DFT results

BAlSb<sub>2</sub> [#160] | PBE+D3(BJ) | mean density of states in a window of roughly ±0.4 eV centred on E<sub>F</sub> 0.077 states/eV per atom
Cu | PBE | mean density of states in a window of roughly ±0.4 eV centred on E<sub>F</sub> 0.334 states/eV per atom | ħω_p (directional average) 8.914 eV | ρ<sub>0λ</sub> averaged over transport directions 6.779 10⁻¹⁶ Ω m² [measured: plasma energy 8.8 eV (Drude fit to optical data)]
PbGe11 [P3m1], neutral Ge vacancy (site 3 of 11), 48-atom cell | TPSS (remark: doubtful) | mean density of states in a window of roughly ±0.4 eV centred on E<sub>F</sub> 0.207 states/eV per atom
In [#194] | rSCAN | mean density of states in a window of roughly ±0.4 eV centred on E<sub>F</sub> 0.468 states/eV per atom
MoIr [R-3m], neutral H interstitial, 32-atom cell | PBE+rVV10L | mean density of states in a window of roughly ±0.4 eV centred on E<sub>F</sub> 0.805 states/eV per atom
Ta3Nb3Fe7 [R3m] | PBEsol | mean density of states in a window of roughly ±0.4 eV centred on E<sub>F</sub> 1.136 states/eV per atom | spin polarisation near the Fermi level -6.98 % | max. atomic spin moment m<sub>s</sub> 1.281 Bohr magnetons | formation energy referenced to the R-3m phases of Ta<sub>6</sub>Fe<sub>7</sub> and Nb<sub>6</sub>Fe<sub>7</sub> 1.332 meV per atom
ZrWCS [#187], Te atom occupying a S lattice site (Te<sub>S</sub>) (next to 6 Zr), 1 in 8 | PBEsol | mean density of states in a window of roughly ±0.4 eV centred on E<sub>F</sub> 0.422 states/eV per atom
ordered Hf<sub>0.25</sub>Ti<sub>0.75</sub>N [#123], C atom occupying a N lattice site (C<sub>N</sub>) (next to 6 Ti), 25% C | r2SCAN | mean density of states in a window of roughly ±0.4 eV centred on E<sub>F</sub> 0.332 states/eV per atom